Simulation summary

| compound | symmetry | system | theory | remark | result | experiment |
|---|---|---|---|---|---|---|
| cubic Au1 Cd1 | No. 221 | constrained to the AuZn lattice | PBEsol | - | density of states within about 0.2 eV of the Fermi energy 0.224 states/eV per atom; average Fermi velocity 15.51 10⁵ m/s; elastic stiffness c11 294.8 GPa; elastic stiffness c12 301.8 GPa; elastic stiffness c44 131.6 GPa | unstrained Au1 Cd1 (bcc, ordered, Pm-3m): C11 = 90.3 GPa (single crystal), C12 = 82.9 GPa (single crystal), C44 = 43.9 GPa (single crystal) |
| tetragonal Ca1 O6 Sn1 Sr1 Ti1 | No. 82 | -0.5% isotropic strain within the (100) plane | PBE | doubtful | conduction-band effective mass 0.71 m_e | - |
| wurtzite ZnTe | P63mc | -3% uniaxial strain along [0001] | bond-order (force field) | - | lowest optical phonon frequency at Γ (imaginary shown as negative) 61.60 cm-1 | - |
| orthorhombic ordered Zr0.25Ti0.75O2 | No. 21 | +1.5% [010] uniaxial strain | PBEsol+U | doubtful | hole effective mass (harmonic mean over directions) 2.884 m_e | - |
| monoclinic Ge2 Se1 Sn2 Te3 | No. 8 | -1.5% [001] uniaxial strain | r²SCAN | - | longest Ge bond length in the first coordination shell 3.348 Å | - |
| orthorhombic ordered CoSn0.5Si0.5 | No. 44 | -1% isotropic strain within the (100) plane | MACE-MPA-0 (machine-learned potential) | - | average volume per atom 14.6 Å³/atom | - |
| trigonal ordered Na1.5Li1.5P | No. 156 | - | PBE | - | lowest optical phonon frequency at Γ (imaginary shown as negative) 64.97 cm-1 | - |
| orthorhombic Si1 Sr1 | No. 63 | - | PBE | doubtful: it includes the strain energy of another functional's geometry | heat of formation -0.47 eV/atom | formation enthalpy = -103.4 kJ/mol, or -0.5358 eV/atom (powder, 298 K, Knudsen effusion mass spectrometry and weight loss) |
| trigonal ordered Sn0.25Ge0.5625Si0.1875 | No. 156 | under uniaxial strain of +3% in the [0001] direction, other dimensions fixed | PBEsol | - | average nearest-neighbor distance ⟨d_NN⟩ 2.517 Å; smallest first-neighbour distance of silicon 2.446 Å; longest Si bond length in the first coordination shell 2.576 Å | - |
| hexagonal As2 Nb4 O1 | No. 187 | - | MACE-MPA-0 (machine-learned potential) | - | elastic stiffness c44 45.33 GPa | - |
| tetragonal Hf1 O6 Sr2 Ti1 | No. 123 | - | PBEsol | - | a-axis lattice constant 4.015 Å; c 7.962 Å; ρ 6.438 g cm⁻³; average nearest-neighbor distance ⟨d_NN⟩ 2.130 Å; smallest first-neighbour distance of titanium 1.913 Å; longest Ti bond length in the first coordination shell 2.008 Å | - |
| tetragonal La1 Na1 O6 Sn2 | No. 123 | - | TPSS | doubtful: it includes the strain energy of another functional's geometry | heat of formation -2.21 eV/atom | - |
| rhombohedral Bi1 Ga2 O6 Sc1 | No. 146 | - | SevenNet-0+D3(BJ) (machine-learned potential) | - | heat of formation -2.17 eV/atom | - |
| hexagonal Ag1 C1 Zr2 | No. 194 | +0.5% isotropic strain within the (0001) plane | PET-OMat-S (machine-learned potential) | - | strain energy per atom 0.567 meV/atom; ⟨σ_∥⟩ (tension positive) 1.037 GPa | - |
| cubic In1 Li2 Pd1 | No. 216 | - | RPBE | - | average volume per atom 17.3 Å³/atom | - |
| monoclinic Hf1 S1 Se1 | No. 11 | - | LDA | - | average volume per atom 21.8 Å³/atom | - |
| monoclinic Al1 Lu3 O6 | No. 6 | - | PBEsol | doubtful | hole effective mass (harmonic mean over directions) 1.415 m_e | - |
| orthorhombic N3 Nb2 Ta1 | No. 31 | +1.6% isotropic strain within the (001) plane | r²SCAN | - | density of states within about 0.4 eV of the Fermi energy 0.074 states/eV per atom; strain energy per atom 12.95 meV/atom; ⟨σ_∥⟩ (tension positive) 11.71 GPa | - |
| Mg3Sb2P4 | P-43m | +3.6% biaxial strain in the (001) plane | PBEsol | - | ρ 3.126 g cm⁻³; average nearest-neighbor distance ⟨d_NN⟩ 2.659 Å; smallest first-neighbour distance of antimony 2.649 Å; longest Sb bond length in the first coordination shell 2.695 Å; out-of-plane strain normal to (001) -4.336 % | - |
| cubic Fe1 Ni2 Pt1 | No. 225 | - | EAM (force field) | without LO-TO splitting | highest phonon wavenumber at q = 0 (without LO–TO splitting) 269 cm-1 | - |
| trigonal Mo2 Nb1 | No. 164 | +2.4% isotropic strain within the (0001) plane | PBEsol | - | average volume per atom 16.3 Å³/atom | - |
| orthorhombic In1 O4 P1 | No. 62 | under uniaxial strain of +2.4% in the [010] direction, other dimensions fixed | r²SCAN | - | average nearest-neighbor distance ⟨d_NN⟩ 1.623 Å; smallest first-neighbour distance of indium 2.059 Å; longest In bond length in the first coordination shell 2.319 Å | - |
| monoclinic N4 Nb2 Ta1 Zr1 | No. 10 | at p = 2.5 GPa | PBE | doubtful | average distance from the Zr site to its 6 nearest neighbors 2.241 Å | - |
| RbCsCuBr4 | I-4m2 | - | r²SCAN | - | heat of formation -1.35 eV/atom | - |
| rhombohedral H1 Li2 N1 | No. 160 | - | PBE | - | heat of formation -0.43 eV/atom | H1 Li2 N1 (cubic): formation enthalpy = -221 kJ/mol (298 K) |
| monoclinic As4 Os1 Ru1 | No. 10 | +1.5% [001] uniaxial strain | PBEsol | - | theoretical smallest direct gap 0.703 eV | - |
| AuNiPdSn | P3m1 | -2.4% biaxial strain in the (11-20) plane | PBE | - | average volume per atom 18.6 Å³/atom | - |
| hexagonal Hf1 N1 | No. 194 | -2% isotropic strain within the (0001) plane | PBEsol | - | density of states within about 0.2 eV of the Fermi energy 0.277 states/eV per atom | - |
| rhombohedral Ba2 Bi1 O6 Ta1 | No. 148 | - | HSE06@PBE | - | theoretical smallest direct gap 3.808 eV | Ba2 Bi1 O6 Ta1 (R-3): band gap = 3.2 eV (film, 40 nm, optical absorption) |
| CoPtCu6 | P-6m2 | +0.75% biaxial strain in the (0001) plane | EAM (force field) | - | strain energy per atom 1.214 meV/atom; ⟨σ_∥⟩ (tension positive) 2.169 GPa | - |
| rock-salt BaSe | - | -0.75% isotropic strain within the (001) plane | PBEsol | - | ρ 5.112 g cm⁻³; average nearest-neighbor distance ⟨d_NN⟩ 3.265 Å; smallest first-neighbour distance of selenium 3.265 Å; longest Se bond length in the first coordination shell 3.296 Å; out-of-plane strain normal to (001) 0.210 % | unstrained BaSe (B1, Fm-3m): density = 5.02 g/cm³ |
| orthorhombic ordered Sn0.5Si0.5O2 | No. 65 | -2% isotropic strain within the (001) plane | GW (G0W0@PBEsol) | - | theoretical band gap 4.57 eV | - |